Simulation summary

Calculations on Nb3Mo3Al2 (R32) with PET-OMAD-S (machine-learned potential) yield a heat of formation of -0.22 eV per atom.
Experiment gives ZrN (Fm-3m) a formation enthalpy of -87 kcal/mol (298 K). With RPA@r2SCAN, we obtain for ZrN (P6̄2m, No. 189) a heat of formation of -1.50 eV per atom.
With mBEEF, we obtain for Ca₃InPd₄ (Im3̄m, No. 229) a heat of formation of -0.68 eV per atom.
Calculations on HfCu₄Au (F4̄3m, No. 216) with MACE-MPA-0 (machine-learned potential) yield a heat of formation of -0.26 eV per atom.
With MACE-MPA-0 (machine-learned potential), we obtain for MoRuNi₂ (Pmm2, No. 25) a heat of formation of 0.00 eV per atom.
With DFT-HSE06, we obtain for BaMgCu (P4/nmm, No. 129) a heat of formation of -0.04 eV per atom.
Calculations on Mg2YAg (F-43m) with DFT (LDA) yield a heat of formation of -0.22 eV per atom.
With r2SCAN-L, we obtain for CuAgCdSnS2Se2 (P1) a heat of formation of -0.44 eV per atom.
Calculations on V4ZnC2Sb (P-6m2) with DFT-PBEsol yield a heat of formation of -0.36 eV per atom.
Calculations on CaGe₂Zn₂ (I4/mmm, No. 139) with DFT-PBEsol yield a heat of formation of -0.35 eV per atom.
Calculations on Hf₃PtS₃Se₅ (P3m1, No. 156) with vdW-DF2 yield a heat of formation of -1.21 eV per atom.
Measurements on CaZrO3 (Pnma) find a formation enthalpy of -1776 kJ/mol (powder, 298.15 K, hydrofluoric acid solution calorimetry). Calculations on CaZrO3 (R-3) with r2SCAN+D3(BJ) yield a heat of formation of -3.62 eV per atom.